First-principles data

Ni2Mn3Pd2 (Fmm2, No. 42)
functional: r²SCAN
remark: doubtful: it relaxed to a cell whose proportions differ from the given one's by over 8%
volume: 14.0 A^3/atom

Au4Pd3Y (Immm, No. 71)
functional: GGA-PBEsol
volume: 16.9 A^3/atom

MgHgGePbP4 (I-4)
functional: GGA-PBEsol
volume: 24.2 A^3/atom

Os2ErSi2 (I4/mmm, No. 139)
functional: SevenNet-0 (machine-learned potential)
volume: 16.7 A^3/atom
expt.: volume 16.31 Å³/atom (diffraction)